DFT results

Formula, Space group, Case, Method, Remark, Result, lab value
PbSr3O4, Amm2, (100)-plane biaxial strain: +4.5%, PBEsol, without LO-TO splitting, highest zone-center phonon 305 cm-1, -
rutile GeO2, P42/mnm, -, revM11, -, computed smallest direct gap 9.679 eV, band gap = 4.68 eV (rutile)
NiTiGe, Pnma, "+1.5% (001) biaxial strain, out-of-plane dimension fixed", PET-OMat-S+D3(BJ) (machine-learned potential), without LO-TO splitting, highest zone-center phonon 307 cm-1, -
half-Heusler IrNbGe, F-43m, -, TM, -, volume 17.7 Å³/atom, IrNbGe (Pnma): volume = 15.52 Å³/atom (diffraction)
HfRbCsCl2I4, Cm, -, r2SCAN+D3(BJ), -, mean electronic relative permittivity 3.630; long-wavelength refractive index (mean over directions) 1.905, -
Ag2Ca, Imma, (010)-plane biaxial strain: +3%, PBEsol, -, lowest optical phonon at the zone centre (negative if imaginary) 58.26 cm⁻¹, -
CuNb3, Pm-3n, -, AM05, -, density of states within about 0.2 eV of the Fermi level 1.329 states/eV per atom, -
Hf3TiTa4Ge4, I4mm, -, AM05, -, computed band gap 0.00 eV, -
MgC2 (magnesium acetylide), P4_2/mnm, -, BEEF-vdW, -, volume 13.0 Å³/atom, -
PtMoHf2, P4/mmm, -, MACE-MPA-0 (machine-learned potential), -, volume 18.2 Å³/atom, -
Hf4N, Pm-3m, -, LDA, doubtful: it includes the strain energy of another functional's geometry, formation energy -0.96 eV/atom, -
Co2Si (dicobalt silicide), P-62m, -, BEEF-vdW, -, formation energy -0.32 eV/atom, "Co2Si (Pnma): formation enthalpy = -114 kJ/mol, or -0.394 eV/atom (298 K)"
VRh, Cmcm, -, r2SCAN, doubtful, electron-phonon coupling constant λ 0.320; electrons' mean free path at 300 K 11.82 nm, -
Y3MgN, Pm-3m, -, r2SCAN, -, lattice constant a 4.880 Å; density 4.359 g/cm³; mean distance to the nearest neighbour 2.642 Å, -
PdNbS2, R-3m, -, PBEsol, without LO-TO splitting, highest zone-center phonon 475 cm-1, -
V5ZrC6, P4/mmm, -, r2SCAN, -, density of states within about 0.4 eV of the Fermi level 0.560 states/eV per atom, -